Calculated properties

compound & space group & system & theory & calculated bandgap [eV] & observed \\
\hline
manganese metal & Fmmm & pressurized to 20 GPa & PBEsol & 0.00 & Mn (β, P4132) at ambient pressure: band gap = 0 eV (metallic, no gap) \\
CaPd$_{2}$As$_{2}$ & I4/mmm & +3% (001) biaxial strain, out-of-plane dimension fixed & PBEsol & 0.00 & unstrained CaPd2As2 (I4/mmm): band gap = 0 eV (a metal, no gap) \\
elemental silver & R$\bar{3}$m & pressurized to 2 GPa & MS2 & 0.00 & Ag (phase not stated) at ambient pressure: band gap = 0 eV (a metal, no gap) \\
caesium aluminate & Fd$\bar{3}$m & - & HSE06@PBE & 5.94 & - \\